Within PBE, MnGaGe [P4/nmm] is found to have an average volume per atom of 15.2 Å³ per atom. Within AM05, ordered Sn0.25Si0.25Ge0.5 [P-4m2] is found to have an average volume per atom of 24.9 Å³ per atom. When H2MgO2 (P-3m1) is measured, the volume is 8.15 Å³/atom (diffraction). brucite H2MgO2 [P-3m1] was studied in PBE+D3(BJ), where its average volume per atom equals 7.9 Å³ per atom. Experimentally, SrTiO3 (Pm-3m) has a volume of 11.85 Å³/atom (diffraction). Within rigid-ion Morse (force field), strontium titanate (SrTiO3) [P4mm] (remark: doubtful) is found to have an average volume per atom of 12.1 Å³ per atom. As measured, HgIn2S4 (Fd-3m) has a volume of 22.57 Å³/atom (diffraction). Within r2SCAN, mercury indium sulfide thiospinel is found to have an average volume per atom of 23.4 Å³ per atom. In3Al2GaN6 [Cm] was studied in PBEsol, where its average volume per atom equals 13.1 Å³ per atom. Within PBE, ordered Al0.25In0.25Ga0.5Sb [Pm] is found to have an average volume per atom of 31.6 Å³ per atom. As measured, LiH (Fm-3m) has a volume of 8.16 Å³/atom (diffraction). NaCl-type lithium hydride was studied in r2SCAN+D4, where its average volume per atom equals 7.9 Å³ per atom. In the lab, SnSe (Fm-3m) shows a volume of 27.27 Å³/atom (diffraction). Within AM05, rock-salt SnSe [Fm-3m] is found to have an average volume per atom of 26.4 Å³ per atom. ordered VMo4Ge1.5Si1.5 [C2] was studied in r2SCAN, where its average volume per atom equals 14.3 Å³ per atom. ordered Sn0.5Si0.5O2 [P-42_1m] was studied in PBEsol, where its average volume per atom equals 9.9 Å³ per atom. Within PW91, ordered CsSnCl1.5Br1.5 [Amm2] is found to have an average volume per atom of 36.3 Å³ per atom. In3Ga3AsP5 [Cm] was studied in MACE-MPA-0 (machine-learned potential), where its average volume per atom equals 24.3 Å³ per atom. PtCu2 [P2_1/m] was studied in PBEsol, where its average volume per atom equals 12.8 Å³ per atom. When AlPO4 (P3221) is measured, the volume is 12.88 Å³/atom (298 K, diffraction). Within PBEsol, aluminum phosphate (AlPO4) [I-4] is found to have an average volume per atom of 15.8 Å³ per atom. ordered Zn0.5Cd0.5Te [P-4m2] was studied in vdW-DF-cx, where its average volume per atom equals 32.0 Å³ per atom. ordered Ca0.5Ba0.5ZrO3 [P4/mmm] was studied in PBEsol, where its average volume per atom equals 14.2 Å³ per atom. Within optB88-vdW, Y4AsPS3 [P-6m2] is found to have an average volume per atom of 25.0 Å³ per atom. ordered K0.5Na1.5TeO3 [P-3] was studied in PBEsol, where its average volume per atom equals 16.1 Å³ per atom. Within rev-vdW-DF2, InMnPCl [R3m] is found to have an average volume per atom of 20.0 Å³ per atom. HfGe2SiO8 [P2/m] was studied in MACE-MPA-0 (machine-learned potential), where its average volume per atom equals 10.0 Å³ per atom. Within PBE+D3(BJ), ordered HfTe1.5Se0.5 [P3m1] is found to have an average volume per atom of 27.5 Å³ per atom. Ti3MoN2 [Imm2] was studied in PET-OMAD-S (machine-learned potential), where its average volume per atom equals 12.1 Å³ per atom. In experiments on TiO2 (P42/mnm), the volume is 10.41 Å³/atom (diffraction). rutile titanium dioxide was studied in rigid-ion Morse (force field), where its average volume per atom equals 10.5 Å³ per atom.